We ran PBEsol on Sn3GeO8 [Cm, monoclinic] (in the Ti3GeO8 lattice) and found that its theoretical direct band gap is 3.231 eV. We ran PBE on PbVGe2 [P3m1] (remark: doubtful) and found that its volume per atom is 23.7 Å³/atom. When Na3LiS4 [P-3m1] (+2.4% biaxial strain in the (0001) plane, other dimensions held) is calculated with LDA, the effective mass of electrons is 0.83 m_0. We ran rev-vdW-DF2 on Mo4SeTe7 [Pm, monoclinic] (biaxially strained by -2.4% in the (001) plane, cell otherwise fixed) (remark: doubtful) and found that its effective mass of electrons is 0.43 m_0. We ran PBEsol on GeSc2Se2Te2 [Imm2, orthorhombic] and found that its cell parameter a is 5.567 Å, its cell parameter along the b axis is 5.714 Å, its c is 11.16 Å, its ρ is 5.384 g/cc and its mean nearest-neighbour distance is 2.688 Å. We ran PET-OMAD-S (machine-learned potential) on CsRbSiBrI5 [Imm2, orthorhombic] and found that its formation enthalpy is -1.03 eV/atom. When the cadmium mercury iodide CdHg3I8 [P-42m, tetragonal] is calculated with LDA, the theoretical bandgap energy is 1.09 eV. We ran LDA on SnTiS3Se [P3m1, trigonal] (under 6 GPa pressure) and found that its volume per atom is 18.1 Å³/atom. When hexagonal Gd2O2S is calculated with PBE, the volume per atom is 17.3 Å³/atom. Experiment gives it a volume of 17.12 Å³/atom (diffraction). When Sr2PbHfO6 [Fm-3m] is calculated with MS2 (remark: doubtful), the m_h* (harmonic average over directions) is 1.273 m_0. When the aluminum antimonide Al3Sb [I4/mmm, tetragonal] is calculated with PBEsol, the total density of states (TDOS) at E_F is 0.486 states/eV per atom, the mean carrier speed at the Fermi energy is 11.68 10⁵ m/s, the second-order elastic constant C11 is 65.49 GPa, the second-order elastic constant C12 is 72.75 GPa, the second-order elastic constant C13 is 62.66 GPa and the second-order elastic constant C33 is 60.87 GPa. When intermetallic Cu6AlGa [Pmm2, orthorhombic] (under 5 GPa pressure) is calculated with r2SCAN+D3(BJ), the density of states within about 0.2 eV of the Fermi energy is 0.288 states/eV per atom. We ran PBE+U on the lithium copper manganese oxide Li4Cu2Mn2O7 [C2/m, monoclinic] and found that its formation enthalpy is -1.76 eV/atom. We ran r²SCAN on LaCu2Si2 [I4/mmm] (+3% uniaxial strain along [110]) and found that its volume per atom is 17.2 Å³/atom. When Sn3Pb3Si2 [Pmm2] (at 0.5 GPa) is calculated with r²SCAN, the volume per atom is 33.0 Å³/atom. We ran PBE on Mn3Se2Te [P3m1, trigonal] (remark: doubtful: it includes the strain energy of another functional's geometry) and found that its formation enthalpy is -0.07 eV/atom. When In4AlP2Sb3 [R3m, rhombohedral] is calculated with LDA (remark: doubtful: it includes the strain energy of another functional's geometry), the formation enthalpy is -0.08 eV/atom. We ran PBEsol on Ti3CrMo2N6 [P-6] (+1.5% biaxial strain in the (0001) plane, other dimensions held) and found that its mean nearest-neighbour distance is 2.008 Å, its distance from chromium to the closest atom in its first coordination shell is 2.060 Å and its longest Cr–neighbour distance in the first coordination sphere is 2.060 Å. When the hafnium zirconium oxide HfZr3O8 [C222, orthorhombic] is calculated with LDA+U, the effective mass of electrons is 0.61 m_0. When NaAlGa [P4/nmm] is calculated with PBEsol, the ρ is 3.095 g/cc, the mean nearest-neighbour distance is 2.818 Å and the cell parameter a is 4.053 Å. When the cadmium copper sulfide CdCu3S4 [P4mm, tetragonal] is calculated with LDA, the density of states within about 0.2 eV of the Fermi energy is 0.339 states/eV per atom. We ran optB88-vdW on intermetallic MnCo2Ni [P4/mmm, tetragonal] and found that its net magnetic moment μ is 0.95 μB per atom. When Ge3As4 [I-43d, cubic] (biaxially strained by +1.6% in the (001) plane, cell otherwise fixed) is calculated with PBEsol, the mean nearest-neighbour distance is 2.483 Å, the distance from germanium to the closest atom in its first coordination shell is 2.482 Å and the longest Ge–neighbour distance in the first coordination sphere is 2.485 Å. We ran SevenNet-0+D3(BJ) (machine-learned potential) on Au2ClBr [I4_1md, tetragonal] (remark: without LO-TO splitting) and found that its highest-frequency Γ mode without LO–TO splitting is 288 1/cm.